At the DFT-PBEsol level, beta-InGaO₃ shows a volume per atom of 12 Å3/atom. Measurements on InGaO3 (P63/mmc) find a volume of 11.42 Å³/atom (diffraction).

At the DFT (LDA) level, MgZnS2 (space group P-4m2) shows a volume per atom of 20 Å3/atom.

At the DFT-PBE level, ε-iron (remark: doubtful) shows a volume per atom of 10 Å3/atom. When Fe (Im-3m) is measured, the volume is 11.84 Å³/atom (diffraction).

At the DFT-PBEsol level, chalcopyrite silver gallium telluride shows a volume per atom of 30 Å3/atom. In the lab, it shows a volume of 29.51 Å³/atom (diffraction).

At the SevenNet-0 (machine-learned potential) level, Ru₂Co₃Si₅ (space group P4/mmm) shows a volume per atom of 12 Å3/atom.

At the DFT-PBEsol level, CoAgCu₃ (space group Imm2) shows a volume per atom of 12 Å3/atom.

At the PET-OMAD-S+D3(BJ) (machine-learned potential) level, SnSSe (space group P21/m) (remark: doubtful: it relaxed to a cell whose proportions differ from the given one's by over 8%) shows a volume per atom of 22 Å3/atom.

At the DFT-PBE level, Ta9Co2S6 (space group P-62m) shows a volume per atom of 18 Å3/atom.